First-principles data

| Formula | Space group | Case | experiment | Theory | Remark | Result |
|---|---|---|---|---|---|---|
| ZrTiVO | Immm | - | - | PBEsol+DMFT | - | maximum dynamically screened moment of a d shell in the paramagnetic state 0.406 Bohr magnetons; largest equal-time local magnetic moment of any d shell 1.937 Bohr magnetons; mass enhancement factor 1.310 |
| Ag1 Hg1 Mg2 Zn2 | No. 12 | (001) in-plane biaxial strain of +0.75% | - | r2SCAN | without LO-TO splitting | ω$_{max}$(Γ) 245 1/cm |
| Ga1 Ir2 Zn1 | No. 123 | - | - | rev-vdW-DF2 | - | calculated electronic band gap 0.0 eV |
| Ga3 La1 | No. 59 | - | - | PET-OMAD-S (machine-learned potential) | - | polycrystalline shear modulus in the Voigt-Reuss-Hill approximation 40.10 GPa; E$_{VRH}$ 101.9 GPa; Poisson's ratio ν$_{H}$ in the Hill approximation 0.271; longitudinal sound velocity v$_{l}$ (polycrystalline) 4.261 km s⁻¹; polycrystalline transverse sound velocity 2.389 km s⁻¹; elastic Debye temperature θ$_{D}$ 288.9 K |
| Mg1 P4 Si2 Zn1 | No. 82 | - | - | r2SCAN | - | directionally averaged lattice thermal conductivity κ$_{L}$ at 300 K 19.31 W/mK; in-plane (⊥ c) lattice thermal conductivity at 300 K 18.70 W/mK; c-axis lattice thermal conductivity at 300 K 20.53 W/mK; isotropic average of the lattice thermal conductivity tensor at 300 K in the absence of isotopic disorder 19.91 W/mK |
| As4 Be1 Mg1 Sn2 | No. 82 | - | - | r2SCAN | - | ρ$_{calc}$ 4.770 g/cm3; mean nearest-neighbor separation 2.415 Å; length of lattice vector a 5.809 Å; c-axis lattice parameter 11.77 Å; mean bond length between the Sn site and its 4 nearest neighbours 2.629 Å |
| K2 O3 Pb1 | No. 36 | - | K2 O3 Pb1 (P63/mcm): volume 15.87 Å³/atom (diffraction) | optPBE-vdW | - | volume 19 Å³ per atom |
| SrIr2Si2 | I4/mmm | - | - | PBEsol | - | calculated electronic band gap 0.0 eV |
| Pb3 S4 Sb2 Te2 | No. 166 | - | - | LDA | - | elastic stiffness coefficient c$_{44}$ 34.66 GPa; Poisson's ratio ν$_{H}$ in the Hill approximation 0.251 |
| NbCoSn half-Heusler | - | - | - | PBEsol | - | Poisson's ratio ν$_{H}$ in the Hill approximation 0.291; longitudinal sound velocity v$_{l}$ (polycrystalline) 5.697 km s⁻¹; polycrystalline transverse sound velocity 3.094 km s⁻¹; elastic Debye temperature θ$_{D}$ 399.4 K |
| Ag2 Al2 S1 Se2 Te1 | No. 1 | - | - | rev-vdW-DF2 | - | mixing enthalpy with respect to Cc AgAlSeTe and Cc AgAlSeS 8.732 meV atom⁻¹ |
| LaPt4Zn | F-43m | - | - | BLYP | - | density of states within about 0.2 eV of the Fermi energy 0.339 states/eV per atom |
| Co1 Ni1 Zn1 Zr1 | No. 216 | +1% [111] uniaxial strain | - | MS-B86bl | - | density of states within about 0.2 eV of the Fermi energy 0.843 states/eV per atom; Fermi velocity averaged over the Fermi surface 2.940 10⁵ m/s |
| Zr3Pd5AuAl3 | Imm2 | - | - | HSE03 | doubtful: the cell and its end members may not have kept one structure | mixing enthalpy with respect to Fm$\bar{3}$m ZrAu$_{2}$Al and Fm$\bar{3}$m ZrPd$_{2}$Al -1.991 meV atom⁻¹ |
| YTiZr | P3m1 | - | - | PBEsol | - | compression modulus 71 GPa |
| Cd4SSeTe2 | R3m | +1% biaxial strain in the (0001) plane | - | HSE06 | - | volume 32 Å³ per atom |
| Cs1 P1 S3 | No. 71 | - | - | SevenNet-0 (machine-learned potential) | - | volume 35 Å³ per atom |
| Pb4 S1 Se1 Sn2 Te4 | No. 8 | - | - | vdW-DF-cx | doubtful: it includes the strain energy of another functional's geometry | enthalpy of formation -0.4 eV per atom |
| Al1 C1 Ta1 Zr1 | No. 186 | - | - | HSE12 | - | density of states within about 0.2 eV of the Fermi energy 0.250 states/eV per atom |
| Hf2 N2 Se1 | No. 194 | - | - | PBEsol | - | enthalpy of formation -1.8 eV per atom |
| Ga2 Hf1 N2 Ta3 | No. 156 | - | - | r2SCAN | - | ρ$_{calc}$ 13.17 g/cm3; mean nearest-neighbor separation 2.349 Å; length of lattice vector a 3.011 Å; c-axis lattice parameter 14.28 Å; mean bond length between the Ta site and its 3 nearest neighbours 2.198 Å |
| As4 Be1 Ge2 Zn1 | No. 82 | - | - | DD-RSH-CAM | - | calculated electronic band gap 1.3 eV |
| Mo2CuGa | Pmmm | on the lattice of V2CuGa | - | optPBE-vdW | - | calculated electronic band gap 0.0 eV |
| Cd3 Mg2 S4 Te1 | No. 160 | - | - | PBEsol | - | elastic Debye temperature θ$_{D}$ 226.1 K |
| Mo1 Ni2 Pt1 | No. 139 | - | - | rev-vdW-DF2 | - | density of states within about 0.2 eV of the Fermi energy 0.820 states/eV per atom; Fermi velocity averaged over the Fermi surface 3.445 10⁵ m/s |
| Al2 Mo1 | No. 65 | keeping the TaAl$_{2}$ lattice | - | HSE06 | without LO-TO splitting | ω$_{max}$(Γ) 364 1/cm |
| Cu1 Ga1 Ni2 | No. 123 | keeping the Pt$_{2}$CuGa lattice | - | r2SCAN+rVV10 | doubtful | Fermi velocity averaged over the Fermi surface 3.291 10⁵ m/s |
| Co5Pd | P-3m1 | at 15 GPa | - | r2SCAN | - | volume 11 Å³ per atom |
| Mn1 Pr1 Si1 | No. 129 | keeping the PrRhSi lattice | unstrained Mn1 Pr1 Si1 (Pmmn): ordered moment 2.86 μB (for Mn, 2 K, neutron powder diffraction) | PBEsol | - | density of states within about 0.2 eV of the Fermi energy 2.662 states/eV per atom; near-E$_{F}$ spin polarization 37.88 %; maximum site-projected spin moment 1.991 Bohr magnetons |
| P2 Zn1 | No. 98 | - | P2 Zn1 (P43212): smallest direct gap 2.46 eV (at an unstated temperature) | r2SCAN | - | calculated E$_{g}$^dir 2.280 eV |
| C1 Nb2 Pb1 | No. 194 | - | - | PET-OMat-S (machine-learned potential) | - | volume 17 Å³ per atom |
| zinc-blende GaSb | F-43m | - | - | rev-vdW-DF2 | - | volume 30 Å³ per atom |